YbCd2P2 (space group P-3m1, no. 164) by r2SCAN meta-GGA → shear modulus (Hill average) 38.47 GPa, Young's modulus (Hill average) 96.49 GPa, elastic constant C11 125.0 GPa, elastic constant C12 44.67 GPa, elastic constant C13 37.86 GPa, elastic constant C33 102.1 GPa
InAl2GaAs2Bi2 (space group Cm, no. 8) by r2SCAN meta-GGA → volume 28.5 Å³ per atom
CdZn3S4 (space group I-42m, no. 121) by Stillinger-Weber (force field) → bulk modulus 79 GPa
Sc4ZrS (space group C2/c) by DFT (PBEsol) → volume 22.0 Å³ per atom
TiSn2Te6 (space group R-3), R-3 order with 67% unlike pairs by r2SCAN+D3(BJ) → volume 30.4 Å³ per atom
CsHgNO3Cl2 (space group P6_3/mmc, no. 194), biaxially strained by +1% in the (10-10) plane, cell otherwise fixed by DFT (PBEsol) → theoretical band gap 2.85 eV [lab value: unstrained CsHgNO3Cl2 (P63/mmc): band gap 3.1 eV]
Au2Bi2ZrO4Se2 (space group I4/mmm, no. 139) by r2SCAN+D3(BJ) → hole mass (harmonic mean over directions) 0.507 m_e
Zr2W2N3 (space group C2/m, no. 12) by DFT (PBEsol) → volume 12.1 Å³ per atom
CaIrSn2 (space group Cmcm, no. 63) by BEEF-vdW → density of states within about 0.2 eV of the Fermi level 0.384 states/eV per atom
YGe3 (space group Cmcm, no. 63), +2% (100) biaxial strain by SevenNet-l3i5 (machine-learned potential) → volume 21.4 Å³ per atom
CuInGa4Se8 (space group P-42m, no. 111) by PET-OMAD-S (machine-learned potential) → shear modulus (Hill average) 22.65 GPa, Young's modulus (Hill average) 57.18 GPa, elastic constant C11 61.36 GPa, elastic constant C12 38.81 GPa, elastic constant C13 27.07 GPa, elastic constant C33 55.38 GPa
H4FeO2Br2 (space group C2/m, no. 12), moments aligned in the same direction by DFT (PBEsol) → net magnetic moment 0.44 μB per atom
LaB4C4 (space group P-6m2, no. 187), biaxially strained by +2.4% in the (0001) plane, cell otherwise fixed by HSE06 hybrid DFT → density of states within about 0.2 eV of the Fermi level 0.293 states/eV per atom
Fe2PtNiN (space group P4/mmm, no. 123), P = 10 GPa by DFT (PBEsol) → change in volume -3.680 %
TaPt2Se3Te3 (space group Cm, no. 8), P = 2 GPa by rVV10 → theoretical band gap 0.00 eV
Ba2BiI (space group P4/mmm, no. 123) by DFT (PBEsol) → lowest optical phonon at the zone centre (negative if imaginary) 31.10 cm⁻¹
CsPO2 (space group P3_121, no. 152) by TPSS → formation energy -1.84 eV per atom
strontium metaplumbate (space group Imma, no. 74) by MACE-MPA-0 (machine-learned potential) (remark: without LO-TO splitting) → highest zone-center phonon frequency 617 cm⁻¹
RbKMnF6 (space group F-43m, no. 216), spin arrangement: tetrahedral by Hartree-Fock → largest spin moment on one atom 3.196 μB
CrCo7 (space group P4/mmm, no. 123), +3% (001) biaxial strain by DFT (PBEsol) (remark: doubtful) → strain normal to the (001) plane -3.401 %
Ge6SnSi3C6 (space group Pm, no. 6), +1% (001) biaxial strain by HSE06 hybrid DFT → theoretical band gap 0.85 eV
SrCu2SbF8 (space group P-1) by r2SCAN meta-GGA → density 4.839 g/cm³, mean distance to the nearest neighbour 2.049 Å, lattice constant a 4.028 Å, lattice constant b 5.363 Å, lattice constant c 7.906 Å, mean distance from the Sb site to its 8 nearest neighbours 2.325 Å
Au5SnAs2 (space group Immm, no. 71) by DFT (PBEsol) (remark: without LO-TO splitting) → highest zone-center phonon frequency 168 cm⁻¹
HfZrVN2 (space group Cm, no. 8) by PBEsol+DMFT → largest lasting moment of a d shell in the paramagnet 0.261 μB, largest instantaneous moment of a d shell 1.803 μB, mass enhancement of the quasiparticles 1.227